{"compound": "Rb2FrI2Br", "space_group": "Cm", "method": "DFT-r2SCAN", "lattice constant a [Å]": 27.39, "lattice constant b [Å]": 5.229, "lattice constant c [Å]": 9.063, "density [g/cm³]": 3.946, "mean distance to the nearest neighbour [Å]": 3.632, "β of the conventional cell [°]": 109.3}
{"compound": "Y2TaNbSi2", "space_group": "P-4m2", "method": "DFT-r2SCAN", "lattice constant a [Å]": 4.010, "lattice constant c [Å]": 7.740, "density [g/cm³]": 6.775, "mean distance to the nearest neighbour [Å]": 2.806}
{"compound": "GaBNAs", "space_group": "P-6m2", "system": "under biaxial strain of -1% in the (0001) plane", "method": "r2SCAN+D3(BJ)", "lattice constant a [Å]": 3.243, "lattice constant c [Å]": 6.923, "density [g/cm³]": 4.463, "mean distance to the nearest neighbour [Å]": 1.872, "shortest distance from B to its first shell of neighbours [Å]": 1.872, "longest distance from B to its first shell of neighbours [Å]": 1.872}
{"compound": "InRhIrTi", "space_group": "I-4m2", "method": "DFT-r2SCAN", "lattice constant a [Å]": 4.220, "lattice constant c [Å]": 7.001, "density [g/cm³]": 12.20, "mean distance to the nearest neighbour [Å]": 2.741}
{"compound": "RuLiCl6", "space_group": "P-1", "method": "DFT-PBEsol", "lattice constant a [Å]": 5.982, "lattice constant b [Å]": 6.004, "lattice constant c [Å]": 6.407, "density [g/cm³]": 3.154, "mean distance to the nearest neighbour [Å]": 2.320}
{"compound": "HfSrF6", "space_group": "Fm-3m", "system": "Fm-3m starting geometry", "method": "DFT-r2SCAN", "lattice constant a [Å]": 8.837, "density [g/cm³]": 3.659, "mean distance to the nearest neighbour [Å]": 2.054, "shortest distance from Hf to another atom [Å]": 2.003}
{"compound": "InPtV6", "space_group": "Pm-3", "method": "DFT-r2SCAN", "lattice constant a [Å]": 4.857, "density [g/cm³]": 8.919, "mean distance to the nearest neighbour [Å]": 2.425}
{"compound": "ordered Ba0.5Sr0.5", "space_group": "P-6m2", "method": "DFT-PBEsol", "lattice constant a [Å]": 4.244, "lattice constant c [Å]": 7.032, "density [g/cm³]": 3.405, "mean distance to the nearest neighbour [Å]": 4.244}
{"compound": "AlIn3Cd2O8", "space_group": "R-3m", "method": "DFT-r2SCAN", "lattice constant a [Å]": 6.423, "lattice constant c [Å]": 15.27, "density [g/cm³]": 6.614, "mean distance to the nearest neighbour [Å]": 2.060}
{"compound": "ordered Ga0.75Al0.25N", "space_group": "P-43m", "method": "DFT-r2SCAN", "lattice constant a [Å]": 4.471, "density [g/cm³]": 5.427, "mean distance to the nearest neighbour [Å]": 1.914, "shortest distance from N to its first shell of neighbours [Å]": 1.892, "longest distance from N to its first shell of neighbours [Å]": 1.951}
{"compound": "K3RbFr2H6", "space_group": "Cm", "method": "DFT-r2SCAN", "lattice constant a [Å]": 22.20, "lattice constant b [Å]": 4.230, "lattice constant c [Å]": 7.335, "density [g/cm³]": 3.345, "mean distance to the nearest neighbour [Å]": 2.936, "β of the conventional cell [°]": 109.3}
{"compound": "Al4NP2Sb", "space_group": "P-4m2", "system": "under biaxial strain of -1.6% in the (110) plane", "method": "DFT-HSE06", "lattice constant a [Å]": 3.816, "lattice constant c [Å]": 10.24, "density [g/cm³]": 3.405, "mean distance to the nearest neighbour [Å]": 2.251, "shortest distance from P to its first shell of neighbours [Å]": 2.337, "longest distance from P to its first shell of neighbours [Å]": 2.344}
{"compound": "Ga2Au3Ca", "space_group": "Cmmm", "method": "DFT-r2SCAN", "lattice constant a [Å]": 5.330, "lattice constant b [Å]": 9.787, "lattice constant c [Å]": 4.461, "density [g/cm³]": 10.99, "mean distance to the nearest neighbour [Å]": 2.769, "mean distance from Au to its 8 nearest neighbours [Å]": 2.807}
{"compound": "ZrAgGa2", "space_group": "P4/mmm", "system": "at 4.5 GPa", "method": "DFT-r2SCAN", "lattice constant a [Å]": 4.158, "lattice constant c [Å]": 3.906, "density [g/cm³]": 8.326, "mean distance to the nearest neighbour [Å]": 2.852, "shortest distance from Ag to its first shell of neighbours [Å]": 2.852, "longest distance from Ag to its first shell of neighbours [Å]": 2.940}
{"compound": "Rb3KO2", "space_group": "P-4m2", "method": "DFT-r2SCAN", "lattice constant a [Å]": 4.716, "lattice constant c [Å]": 6.669, "density [g/cm³]": 3.666, "mean distance to the nearest neighbour [Å]": 2.881}
{"compound": "body-centered cubic vanadium", "system": "+1.5% [111] uniaxial strain", "lab value": "unstrained V (Im-3m): a = 3.028 Å (polycrystal, wire, before zinc uptake, X-ray diffraction); unstrained V (bcc, Im-3m): density = 5.98 g/cm³", "method": "DFT-r2SCAN", "lattice constant a [Å]": 2.984, "density [g/cm³]": 6.371, "mean distance to the nearest neighbour [Å]": 2.572, "shortest distance from V to its first shell of neighbours [Å]": 2.572, "longest distance from V to its first shell of neighbours [Å]": 2.621, "mean transverse strain [%]": -0.647}
{"compound": "Co2FeAl", "space_group": "Fm-3m", "system": "-1.5% uniaxial strain along [111]", "lab value": "unstrained Co2FeAl (Heusler, Fm-3m): a = 5.73 Å", "method": "DFT-r2SCAN", "lattice constant a [Å]": 5.642, "density [g/cm³]": 7.426, "mean distance to the nearest neighbour [Å]": 2.413, "shortest distance from Al to its first shell of neighbours [Å]": 2.415, "longest distance from Al to its first shell of neighbours [Å]": 2.452, "mean transverse strain [%]": 0.283}
{"compound": "ordered InTe0.5S0.5", "space_group": "Pmn21", "system": "+2.4% [001] uniaxial strain", "method": "DFT-PBEsol", "lattice constant a [Å]": 4.193, "lattice constant b [Å]": 4.569, "lattice constant c [Å]": 11.40, "density [g/cm³]": 5.918, "mean distance to the nearest neighbour [Å]": 2.651, "shortest distance from In to its first shell of neighbours [Å]": 2.570}
{"compound": "NbO", "space_group": "Pm-3m", "system": "+0.5% uniaxial strain along [111]", "lab value": "unstrained NbO (Pm-3m): a = 4.211 Å (X-ray diffraction), density = 7.3 g/cm³ (X-ray)", "method": "DFT-r2SCAN", "lattice constant a [Å]": 4.221, "density [g/cm³]": 7.214, "mean distance to the nearest neighbour [Å]": 2.110, "shortest distance from Nb to its first shell of neighbours [Å]": 2.110, "longest distance from Nb to its first shell of neighbours [Å]": 2.110, "mean transverse strain [%]": -0.148}
{"compound": "Si4CGe3", "space_group": "Amm2", "system": "at p = 3 GPa", "method": "DFT-r2SCAN", "lattice constant a [Å]": 3.705, "lattice constant b [Å]": 7.377, "lattice constant c [Å]": 10.49, "density [g/cm³]": 3.966, "mean distance to the nearest neighbour [Å]": 2.146, "shortest distance from Si to its first shell of neighbours [Å]": 1.958}
{"compound": "Nb5TaZr2S12", "space_group": "P1", "method": "DFT-HSE06", "lattice constant a [Å]": 7.816, "lattice constant b [Å]": 7.817, "lattice constant c [Å]": 7.821, "density [g/cm³]": 4.745, "mean distance to the nearest neighbour [Å]": 2.433, "mean distance from Zr to its 6 nearest neighbours [Å]": 2.520}
{"compound": "Sc2In2S", "space_group": "R-3m", "method": "DFT-r2SCAN", "lattice constant a [Å]": 3.530, "lattice constant c [Å]": 31.42, "density [g/cm³]": 5.167, "mean distance to the nearest neighbour [Å]": 2.645, "shortest distance from Sc to its first shell of neighbours [Å]": 2.529, "longest distance from Sc to its first shell of neighbours [Å]": 2.529}
{"compound": "MgCN2 (magnesium cyanamide)", "space_group": "P63/mmc", "method": "DFT-r2SCAN", "lattice constant a [Å]": 3.254, "lattice constant c [Å]": 9.422, "density [g/cm³]": 2.473, "mean distance to the nearest neighbour [Å]": 1.467}
{"compound": "Ta3WCo2", "space_group": "Fmm2", "method": "DFT-r2SCAN", "lattice constant a [Å]": 4.902, "lattice constant b [Å]": 8.603, "lattice constant c [Å]": 8.501, "density [g/cm³]": 15.65, "mean distance to the nearest neighbour [Å]": 2.536}
{"compound": "Al4GaInP6", "space_group": "P3m1", "system": "under biaxial strain of -2% in the (0001) plane", "method": "DFT-r2SCAN", "lattice constant a [Å]": 3.841, "lattice constant c [Å]": 19.43, "density [g/cm³]": 3.200, "mean distance to the nearest neighbour [Å]": 2.365, "shortest distance from In to its first shell of neighbours [Å]": 2.460, "longest distance from In to its first shell of neighbours [Å]": 2.541}
{"compound": "Al3P2As", "space_group": "Imm2", "system": "under biaxial strain of +1.5% in the (100) plane", "method": "DFT-PBEsol", "lattice constant a [Å]": 3.880, "lattice constant b [Å]": 11.92, "lattice constant c [Å]": 5.618, "density [g/cm³]": 2.784, "mean distance to the nearest neighbour [Å]": 2.398, "shortest distance from P to its first shell of neighbours [Å]": 2.386}
{"compound": "CaAg2Ge2", "space_group": "I4/mmm", "lab value": "a = 4.33, c = 10.93 Å (diffraction)", "method": "DFT-r2SCAN", "lattice constant a [Å]": 4.315, "lattice constant c [Å]": 10.94, "density [g/cm³]": 6.540, "mean distance to the nearest neighbour [Å]": 2.673, "shortest distance from Ge to its first shell of neighbours [Å]": 2.393, "longest distance from Ge to its first shell of neighbours [Å]": 2.650}
{"compound": "NaLaVO4", "space_group": "P4/nmm", "system": "-1.5% uniaxial strain along [001]", "method": "DFT-r2SCAN", "remark": "not the ground state", "lattice constant a [Å]": 3.787, "lattice constant c [Å]": 12.46, "density [g/cm³]": 5.147, "mean distance to the nearest neighbour [Å]": 2.036, "shortest distance from O to its first shell of neighbours [Å]": 1.666, "longest distance from O to its first shell of neighbours [Å]": 2.849}
{"compound": "B2NP", "space_group": "P3m1", "system": "at 16 GPa", "method": "DFT-HSE06", "lattice constant a [Å]": 2.811, "lattice constant c [Å]": 4.763, "density [g/cm³]": 3.394, "mean distance to the nearest neighbour [Å]": 1.656, "shortest distance from N to its first shell of neighbours [Å]": 1.564, "longest distance from N to its first shell of neighbours [Å]": 1.689}
{"compound": "Rb2TeO3 (rubidium tellurite)", "space_group": "P321", "system": "under biaxial strain of +1.5% in the (0001) plane", "method": "DFT-HSE06", "lattice constant a [Å]": 6.664, "lattice constant c [Å]": 7.527, "density [g/cm³]": 3.975, "mean distance to the nearest neighbour [Å]": 2.231, "shortest distance from Rb to its first shell of neighbours [Å]": 2.880, "longest distance from Rb to its first shell of neighbours [Å]": 3.203}
{"compound": "K2Ba2BiSb", "space_group": "P-4m2", "method": "DFT-r2SCAN", "lattice constant a [Å]": 5.875, "lattice constant c [Å]": 16.62, "density [g/cm³]": 3.958, "mean distance to the nearest neighbour [Å]": 3.592, "shortest distance from Sb to its first shell of neighbours [Å]": 3.581, "longest distance from Sb to its first shell of neighbours [Å]": 3.589}
{"compound": "Y3As2Bi", "space_group": "P-3m1", "system": "under biaxial strain of +0.8% in the (0001) plane", "method": "DFT-r2SCAN", "lattice constant a [Å]": 4.241, "lattice constant c [Å]": 10.42, "density [g/cm³]": 6.398, "mean distance to the nearest neighbour [Å]": 2.967, "shortest distance from Bi to its first shell of neighbours [Å]": 3.129, "longest distance from Bi to its first shell of neighbours [Å]": 3.129}